LiCo2GaSe4 (space group I-42m, tetragonal) by mBJ => calculated smallest direct gap 2.545 eV
MgZnO2 (space group P-4m2), +1% uniaxial strain along [001] by PBEsol => strain energy Es 0.131 meV atom⁻¹, axial stress under uniaxial loading (tensile positive) 0.514 GPa
NiV (space group Pm-3m, cubic), in the unit cell of MoV by r²SCAN+rVV10 => density of states N(E) averaged over approximately EF ± 0.2 eV 1.086 states/eV per atom, mean Fermi velocity ⟨vF⟩ 2.481 10⁵ m/s, spin polarisation near the Fermi level 21.32 %, maximum site-projected spin moment 1.848 μ_B
GeSi11 (space group P-4m2) by GFN1-xTB (tight binding) => transverse acoustic velocity vT in polycrystalline form 4.371 km/s, Debye temperature from elastic wave velocities 515.5 K
WCu2 (space group P6/mmm, hexagonal), in the unit cell of TiCu2 by HSE06 => lowest zone-center optical phonon frequency (negative if imaginary) 57.83 cm⁻¹
Y2Rh3Al (space group R-3m, rhombohedral) by optB88-vdW => calculated VBM–CBM gap 0.0 eV
W2Ru3PtNi2 (space group Fmmm, orthorhombic) by PBEsol => ΔEf -0.1 eV per atom
Ba2CdSb2 (space group Cmc21, orthorhombic) by rMGGAC => conduction-band effective mass 0.36 mₑ
Co2HfSi2 (space group I4/mmm, tetragonal), under 2 GPa by LDA => calculated VBM–CBM gap 0.0 eV
CuC2NH2Br (space group P-1, triclinic), ε_biax = +2.4% in the (010) plane by HSE06+D3(BJ) => volume 14 Å^3/atom [experiment: unstrained CuC2NH2Br (P-1): volume 13.89 Å³/atom (120 K, diffraction)]
Cu2YBiO6 (space group R3, rhombohedral) by LDA => maximum site-projected spin moment 0.000 μ_B
LaNiZnGe (space group R3m, rhombohedral) by r²SCAN+rVV10 => volume 19 Å^3/atom
Zn2SbBr (space group I-42d, tetragonal) by PET-MAD-S 1.6 (machine-learned potential) => volume 28 Å^3/atom
ScCdPd4 (space group F-43m, cubic), in the unit cell of ScCdNi4 by PBEsol (remark: without LO-TO splitting) => top zone-centre optical mode 515 cm⁻¹
HfCoNiSi3 (space group R3m, rhombohedral), under 6 GPa by HSE06 => calculated VBM–CBM gap 0.0 eV
Ti2BN (space group Cmcm, orthorhombic), applied [100]–[010] shear of +1.5% by r2SCAN (remark: without LO-TO splitting) => top zone-centre optical mode 808 cm⁻¹
In5GaAsPSb4 (space group Cm, monoclinic), [100] axis strained uniaxially by +0.5% by r2SCAN (remark: without LO-TO splitting) => top zone-centre optical mode 294 cm⁻¹
Pb3Ge2S3Se2 (space group R3m, rhombohedral), in the unit cell of Pb3Sn2S3Se2 by HSE06 => average nearest-neighbour interatomic distance 2.815 Å, mean Ge-site bond distance (CN = 6) 2.906 Å
Ba2GeO4 (barium orthogermanate) (space group I4/mmm, tetragonal), [001] axis strained uniaxially by +2% by HISS => lowest zone-center optical phonon frequency (negative if imaginary) 105.7 cm⁻¹
Co2RhNi3Mg6 (space group Immm, orthorhombic), (001)-plane biaxial strain: +2%, cell clamped out of plane by PBEsol => density of states N(E) averaged over approximately EF ± 0.4 eV 0.991 states/eV per atom, strain energy Es 8.325 meV atom⁻¹, avg. in-plane stress (+ = tension) 4.607 GPa
Cs2GaScO4 (space group P2/m, monoclinic) by r²SCAN+D3(BJ) => conduction-band effective mass 0.45 mₑ
ZnInGa (space group P4/nmm, tetragonal) by r2SCAN => bulk elastic modulus 55 GPa
Zr2RuSi2 (space group Immm), +1% uniaxial strain along [001] by HSE06 => calculated VBM–CBM gap 0.0 eV
AlInGaBAs4 (space group Pm, monoclinic) by PBEsol => volume 21 Å^3/atom